Computed values

| Formula | Symmetry | System | measured | Method | Remark | Result |
|---|---|---|---|---|---|---|
| SrPd2GaSi | P4/nmm | (100) face, 4.3 Å film | - | HSE03 | - | density of states within about 0.2 eV of the Fermi energy 0.326 states/eV per atom |
| Ru2Si | C2/m | (001) face, 5.4 Å film | - | HSE12s | - | calculated band gap E_g 0.00 eV |
| ordered InTe0.25S0.75 | Pm | neutral In monovacancy (V_In) (site 1 of 4), 32-atom cell, from the pure elements | - | PET-MAD-S 1.6 (machine-learned potential) | - | formation energy 3.14 eV |
| Sr3Zn3Ga | P-1 | substitutional Al on the Zn site (Al_Zn) (next to 2 Zn), 1 in 12 | - | GGA-PBEsol | - | density of states within about 0.4 eV of the Fermi energy 0.686 states/eV per atom |
| Ga2Te5 | Cmc21 | - | Ga2Te5 (I4/m): smallest direct gap = 1.36 eV (film, optical absorption corrected for scattering) | HSE06+D3 | - | calculated E_g (direct) 1.465 eV |
| BaCaIrGa | R3m | (11-20) surface, 4.3 Å film | - | r²SCAN+D3(BJ)-ATM+SOC | - | work function 2.51 eV |
| La2ScIr4Sb3 | C222 | substitutional Pd on the Ir site (Pd_Ir) (site 1 of 3), 1 in 12 | - | r²SCAN | - | density of states within about 0.4 eV of the Fermi energy 0.598 states/eV per atom |
| Ga5AlAs3Sb3 | Pm | substitutional Ge on the Ga site (Ge_Ga) (site 3 of 5), 1 in 10 | - | HSE06 | - | calculated width of the largest electronic gap close to E_F 0.363 eV; calculated energy of the lowest unoccupied state relative to the highest occupied state 0.000 eV |
| NbRuNiAl | I-4m2 | neutral Ru-on-Nb antisite (Ru_Nb), 32-atom cell | - | GGA-PBEsol | - | density of states within about 0.4 eV of the Fermi energy 0.644 states/eV per atom |
| nickel germanide | P4/nmm | (001) face, 19.2 Å film | - | HSE06 | doubtful | density of states within about 0.2 eV of the Fermi energy 0.402 states/eV per atom |
| TaV5W6 | - | (001) surface slab, about 13 Å thick ({110} on the underlying cubic axes), with Hf for the outermost V | - | HISS | - | density of states within about 0.2 eV of the Fermi energy 0.657 states/eV per atom |
| FrICl2 | R-3m | - | - | HSE06 | - | average volume per atom 39.2 Å3/atom |
| B11 TiAu | P4/nmm | Pd substituting for Au, 1 in 16 | - | HSE06 | - | substitutional energy -0.41 eV |
| ordered Ga0.75Al0.25P | P-1 | - | - | GGA-PBEsol | - | calculated width of the largest electronic gap close to E_F 0.591 eV; calculated energy of the lowest unoccupied state relative to the highest occupied state 0.591 eV |
| Fe2AlB2 | P4/mbm | substitutional Pb on the Al site (Pb_Al), 1 in 6 | - | PBEsol+DMFT | - | largest long-lived d-shell local moment in the paramagnetic state 0.801 μ_B; largest unscreened (instantaneous) d-shell local moment 1.810 μ_B |
| La2Zn4InGa3 | P-4m2 | - | - | r²SCAN | - | lattice parameter along the a axis 4.346 Å; c 10.72 Å |
| CaSn2O3 | Pnma | 2D sheet, 1 layer | - | SevenNet-0+D3(BJ) (machine-learned potential) | - | ΔH_f -1.90 eV atom⁻¹ |
| Ba4PtPd2 | I-42d | substitutional Al on the Pt site (Al_Pt), 1 in 4 | - | MACE-MPA-0 (machine-learned potential) | - | substitutional energy 1.94 eV |
| MgHg2Te3 | Imm2 | - | - | HLE16 | doubtful | relative permittivity ε_r (electronic contribution, averaged over directions) 8.176; long-wavelength refractive index n_∞ averaged over polarisation directions 2.859 |
| Th2N2Se | P-3m1 | (11-20) face, 4.0 Å film | - | r²SCAN+SOC | doubtful: it includes the strain energy of another functional's geometry | surface formation energy 1.14 J/m^2 |
| BaAlSnH | P3m1 | - | - | r²SCAN | - | harmonic average of the effective mass of holes over crystal directions 0.219 m_0 |
| Fe11Si5 | Pm-3m | substitutional Ru on the Fe site (Ru_Fe) (next to 3 Fe and 5 Si), 1 in 22 | - | r²SCAN | doubtful | density of states within about 0.4 eV of the Fermi energy 0.656 states/eV per atom; spin polarization P close to the Fermi level -34.13 %; total magnetization of the cell 38.72 μ_B; largest local magnetic moment (spin contribution) 2.801 μ_B |
| nickel aluminate | I41/amd | - | - | LDA | - | density of states within about 0.4 eV of the Fermi energy 0.453 states/eV per atom; spin polarization P close to the Fermi level -99.67 %; largest local magnetic moment (spin contribution) 1.567 μ_B |
| SrCaAg | I4mm | (100) face, 9.5 Å film | - | EV93 | - | work function 2.75 eV |
| In2Al2P3Sb | R3m | Te substituting for Sb, 1 in 4 | - | GGA-PBEsol | - | substitutional energy -0.07 eV |
| MnCoPt2Ni2 | P2/m | (001) surface, 12.7 Å film | - | HSE06 | doubtful: it includes the strain energy of another functional's geometry | surface formation energy 1.25 J/m^2 |
| YTi2Ir2 | I4/mmm | (100) face, 8.4 Å film | - | r²SCAN+SOC | - | density of states within about 0.2 eV of the Fermi energy 1.153 states/eV per atom |
| NaAgC2 | P4/mmm | neutral Ag interstitial, 32-atom cell | - | r²SCAN | doubtful: the moment doesn't fit the electron count, so bands are partly filled on this k-mesh | total magnetization of the cell 0.536 μ_B; largest local magnetic moment (spin contribution) 0.048 μ_B |
| La3ScCo4Ge2Si2 | I4mm | - | - | r²SCAN+rVV10 | - | average volume per atom 19.2 Å3/atom |
| ZrPd2Si2 | Cmc21 | (010) face, 5.6 Å film | - | GGA-PBEsol | - | calculated band gap E_g 0.00 eV |
| tungsten trioxide | P-421m | substitutional Sn on the W site (Sn_W), 1 in 8 | undoped WO3 (P21/c): band gap = 2.68 eV (bulk) | DSH | doubtful: the cells may differ in a second way, such as a distortion that only some of them made, so their differences needn't come from the stated change | calculated width of the largest electronic gap close to E_F 1.956 eV |
| ordered InSe0.5S0.5 | - | 2D sheet | - | r²SCAN | - | CBM effective mass 0.23 m_0 |